Fe5Ga (space group C2/m) (+2.4% uniaxial strain along [010]) was studied in r2SCAN meta-GGA, where its lattice constant a equals 8.478 Å, its lattice constant b equals 4.174 Å, its lattice constant c equals 5.003 Å, its density equals 7.979 g/cm³, its mean distance to the nearest neighbour equals 2.461 Å and its shortest distance from Fe to its first shell of neighbours equals 2.450 Å.
Li5PS (space group P4/mmm, no. 123) (-0.8% uniaxial strain along [001]) was studied in r2SCAN meta-GGA, where its lattice constant a equals 4.072 Å, its lattice constant c equals 5.939 Å, its density equals 1.648 g/cm³, its mean distance to the nearest neighbour equals 2.492 Å, its shortest distance from P to its first shell of neighbours equals 2.591 Å and its longest distance from P to its first shell of neighbours equals 2.880 Å.
VNb2TaN4 (space group Pmm2, no. 25) was studied in r2SCAN meta-GGA, where its lattice constant a equals 2.827 Å, its lattice constant b equals 5.798 Å, its lattice constant c equals 5.024 Å, its density equals 9.550 g/cm³ and its mean distance to the nearest neighbour equals 2.172 Å.
AlSc2N3 (space group Immm, no. 71) (-0.5% uniaxial strain along [001]) was studied in HSE06 hybrid DFT, where its lattice constant a equals 3.067 Å, its lattice constant b equals 4.441 Å, its lattice constant c equals 9.140 Å, its density equals 4.240 g/cm³, its mean distance to the nearest neighbour equals 2.124 Å and its shortest distance from N to its first shell of neighbours equals 2.089 Å.
BiMgS2Br (space group C2/m, no. 12) was studied in r2SCAN meta-GGA, where its lattice constant a equals 12.76 Å, its lattice constant b equals 3.929 Å, its lattice constant c equals 9.614 Å, its density equals 5.203 g/cm³, its mean distance to the nearest neighbour equals 2.596 Å and its β of the conventional cell equals 91.40 °.
Within HSE06 hybrid DFT, ordered ZnS0.2Te0.8 (space group R3m, no. 160) is found to have a lattice constant a of 4.254 Å, a lattice constant c of 51.98 Å, a density of 5.316 g/cm³, a mean distance to the nearest neighbour of 2.563 Å, a shortest distance from Zn to its first shell of neighbours of 2.348 Å and a longest distance from Zn to its first shell of neighbours of 2.656 Å.
Within r2SCAN meta-GGA, ordered Ga0.25Al0.75N (space group P-43m, no. 215) is found to have a lattice constant a of 4.401 Å, a density of 4.027 g/cm³, a mean distance to the nearest neighbour of 1.899 Å, a shortest distance from N to its first shell of neighbours of 1.891 Å and a longest distance from N to its first shell of neighbours of 1.951 Å.
CuAuCs4As2 (space group C2/m, no. 12) (at 4 GPa) was studied in r2SCAN meta-GGA, where its lattice constant a equals 7.582 Å, its lattice constant b equals 10.68 Å, its lattice constant c equals 6.080 Å, its density equals 6.354 g/cm³, its mean distance to the nearest neighbour equals 2.947 Å and its shortest distance from Cs to its first shell of neighbours equals 3.547 Å.
InGaAl3N5 (space group R3m) (+3% biaxial strain in the (0001) plane) was studied in r2SCAN meta-GGA, where its lattice constant a equals 3.285 Å, its lattice constant c equals 39.00 Å, its density equals 4.586 g/cm³, its mean distance to the nearest neighbour equals 1.925 Å, its shortest distance from Ga to its first shell of neighbours equals 1.960 Å and its longest distance from Ga to its first shell of neighbours equals 2.002 Å.
Within r2SCAN meta-GGA, PbTiO3 (lead titanium oxide) (space group P21/m, no. 11) is found to have a lattice constant a of 6.200 Å, a lattice constant b of 3.842 Å, a lattice constant c of 6.683 Å, a density of 6.587 g/cm³, a mean distance to the nearest neighbour of 1.915 Å and a β of the conventional cell of 106.3 °. In experiments on PbTiO3 (macedonite, tetragonal, P4mm), the density is 7.82 g/cm³ (natural mineral).
Within HSE06+D3, InGaSe2 (space group P3m1) is found to have a lattice constant a of 3.885 Å, a lattice constant c of 16.78 Å, a density of 5.185 g/cm³, a mean distance to the nearest neighbour of 2.553 Å, a shortest distance from Ga to its first shell of neighbours of 2.498 Å and a longest distance from Ga to its first shell of neighbours of 2.623 Å.
Within r2SCAN meta-GGA, Cu2Al2S3Te (space group C2) is found to have a lattice constant a of 12.07 Å, a lattice constant b of 5.477 Å, a lattice constant c of 5.486 Å, a density of 4.127 g/cm³, a mean distance to the nearest neighbour of 2.323 Å and a β of the conventional cell of 116.1 °.
Cu2BaO2 (space group I41/amd, no. 141) was studied in r2SCAN meta-GGA, where its lattice constant a equals 5.730 Å, its lattice constant c equals 10.03 Å, its density equals 5.978 g/cm³, its mean distance to the nearest neighbour equals 1.986 Å, its shortest distance from O to its first shell of neighbours equals 1.825 Å and its longest distance from O to its first shell of neighbours equals 1.825 Å. As measured, it has a = 5.722, c = 10.064 Å (diffraction).
ScCaKF6 (space group P-6, no. 174) was studied in r2SCAN meta-GGA, where its lattice constant a equals 6.138 Å, its lattice constant c equals 3.364 Å, its density equals 3.603 g/cm³ and its mean distance to the nearest neighbour equals 2.240 Å.
Within r2SCAN meta-GGA, GaInCu2Se2Te2 (space group C2, no. 5) (+3% biaxial strain in the (001) plane) is found to have a lattice constant a of 8.631 Å, a lattice constant b of 12.16 Å, a lattice constant c of 5.961 Å, a density of 5.574 g/cm³, a mean distance to the nearest neighbour of 2.529 Å and a shortest distance from Se to its first shell of neighbours of 2.448 Å.
Within DFT (PBEsol), AlZnNb4C2 (space group P-6m2, no. 187) is found to have a lattice constant a of 3.115 Å, a lattice constant c of 13.65 Å, a density of 7.065 g/cm³ and a mean distance to the nearest neighbour of 2.332 Å.
Within r2SCAN meta-GGA, ordered In0.75Al0.25N (space group P-43m, no. 215) is found to have a lattice constant a of 4.837 Å, a density of 6.273 g/cm³, a mean distance to the nearest neighbour of 2.008 Å, a shortest distance from Al to its first shell of neighbours of 1.916 Å and a longest distance from Al to its first shell of neighbours of 1.916 Å.
Mg5Sr (space group F-43m, no. 216) was studied in DFT (PBEsol), where its lattice constant a equals 8.631 Å, its density equals 2.161 g/cm³ and its mean distance to the nearest neighbour equals 3.220 Å.
Within r2SCAN meta-GGA, PtFr2H2 (space group I4/mmm, no. 139) is found to have a lattice constant a of 4.520 Å, a lattice constant c of 13.61 Å, a density of 7.679 g/cm³, a mean distance to the nearest neighbour of 2.279 Å and a mean distance from Fr to its 5 nearest neighbours of 3.217 Å.
Within HSE06 hybrid DFT, SnCaTe2 (space group P4/mmm, no. 123) is found to have a lattice constant a of 4.507 Å, a lattice constant c of 6.383 Å, a density of 5.301 g/cm³ and a mean distance to the nearest neighbour of 3.187 Å.
Within DFT (PBEsol), chalcopyrite copper aluminum sulfide (at 2 GPa) is found to have a lattice constant a of 5.219 Å, a lattice constant c of 10.39 Å, a density of 3.628 g/cm³, a mean distance to the nearest neighbour of 2.255 Å, a shortest distance from Al to its first shell of neighbours of 2.253 Å and a longest distance from Al to its first shell of neighbours of 2.253 Å. When CuAlS2 (chalcopyrite, I-42d) at ambient pressure is measured, a = 5.323, c = 10.44 Å (298 K) and the density is 3.47 g/cm³.
Within r2SCAN meta-GGA, NiAs-type magnesium selenide (+1.5% biaxial strain in the (0001) plane) is found to have a lattice constant a of 3.899 Å, a lattice constant c of 6.369 Å, a density of 4.091 g/cm³, a mean distance to the nearest neighbour of 2.757 Å, a shortest distance from Mg to its first shell of neighbours of 2.757 Å and a longest distance from Mg to its first shell of neighbours of 2.757 Å. Experimentally, unstrained MgSe (cubic) has a density of 4.2 g/cm³.
Within r2SCAN meta-GGA, Pb5SrTe6 (space group C2/m, no. 12) (at 3 GPa) is found to have a lattice constant a of 7.880 Å, a lattice constant b of 13.64 Å, a lattice constant c of 7.879 Å, a density of 7.855 g/cm³, a mean distance to the nearest neighbour of 3.201 Å and a shortest distance from Te to its first shell of neighbours of 3.192 Å.
CrBa2O4 (space group I4/mmm, no. 139) was studied in DFT (PBEsol), where its lattice constant a equals 3.889 Å, its lattice constant c equals 13.17 Å, its density equals 6.512 g/cm³ and its mean distance to the nearest neighbour equals 2.160 Å.
FeCo2 (space group C2/c, no. 15) (+2.4% uniaxial strain along [010]) was studied in DFT (PBEsol), where its lattice constant a equals 7.245 Å, its lattice constant b equals 4.411 Å, its lattice constant c equals 4.744 Å, its density equals 8.931 g/cm³, its mean distance to the nearest neighbour equals 2.408 Å and its shortest distance from Co to its first shell of neighbours equals 2.408 Å.
wolframite-type scandium tantalate (-1% uniaxial strain along [010]) was studied in r2SCAN meta-GGA, where its lattice constant a equals 4.830 Å, its lattice constant b equals 5.633 Å, its lattice constant c equals 5.116 Å, its density equals 6.920 g/cm³, its mean distance to the nearest neighbour equals 1.952 Å and its shortest distance from Sc to its first shell of neighbours equals 2.077 Å.
Within r2SCAN meta-GGA, Ga3SiCN3 (space group Pm, no. 6) is found to have a lattice constant a of 5.141 Å, a lattice constant b of 3.145 Å, a lattice constant c of 5.456 Å, a density of 5.482 g/cm³, a mean distance to the nearest neighbour of 1.871 Å and a β of the conventional cell of 90.33 °.
Within r2SCAN meta-GGA, WKCsO2F4 (space group Cm, no. 8) (remark: doubtful: two programs disagree under PBEsol) is found to have a lattice constant a of 10.93 Å, a lattice constant c of 4.973 Å and a mean distance from Cs to its 12 nearest neighbours of 3.178 Å.
ZrHf3CN3 (space group Pmm2, no. 25) was studied in DFT (PBEsol), where its lattice constant a equals 3.216 Å, its lattice constant b equals 4.536 Å, its lattice constant c equals 6.432 Å, its density equals 12.05 g/cm³ and its mean distance to the nearest neighbour equals 2.256 Å.
ordered In0.5Al0.5N (space group R-3m, no. 166) (+1.2% biaxial strain in the (0001) plane) was studied in r2SCAN meta-GGA, where its lattice constant a equals 3.113 Å, its lattice constant c equals 15.22 Å, its density equals 6.623 g/cm³, its mean distance to the nearest neighbour equals 2.156 Å, its shortest distance from In to its first shell of neighbours equals 2.300 Å and its longest distance from In to its first shell of neighbours equals 2.300 Å.
Zn4HgCdS6 (space group P3m1, no. 156) was studied in HSE06 hybrid DFT, where its lattice constant a equals 3.935 Å, its lattice constant c equals 19.52 Å, its density equals 4.866 g/cm³ and its mean distance to the nearest neighbour equals 2.390 Å.
Ga2Mg6N (space group Fm-3m, no. 225) was studied in r2SCAN meta-GGA, where its lattice constant a equals 8.561 Å, its density equals 3.169 g/cm³ and its mean distance to the nearest neighbour equals 2.313 Å.